Experimentally, unstrained SnO2 (P42/mnm) has a band gap of 3.6 eV (300 K, optical). According to SCAN, monoclinic SnO₂ (tin dioxide) (space group C2/m, #12) (using the PbO₂ cell parameters) has a calculated VBM–CBM gap of 0.60 eV. At the BLYP level, Ti3Rh2Cu2Al (space group Pmm2) shows an electronic DOS in a window of about ±0.2 eV centered on the Fermi energy of 0.932 states/eV per atom. At the HISS level, tetragonal TaAs (tantalum arsenide) (space group I4₁md, #109) (uniaxially strained by +1% along [100]) shows an atomic volume of 17.1 A^3/atom. Experiment gives WSSe (alloy, P63/mmc) an optical gap of 1.77 eV (1 layer, micro-photoluminescence peak). According to GFN1-xTB (tight binding), WSSe (space group Pm) (+1.5% uniaxial strain along [001]) (remark: doubtful: it relaxed to a cell whose proportions differ from the given one's by over 8%) has a calculated E_g (direct) of 1.637 eV.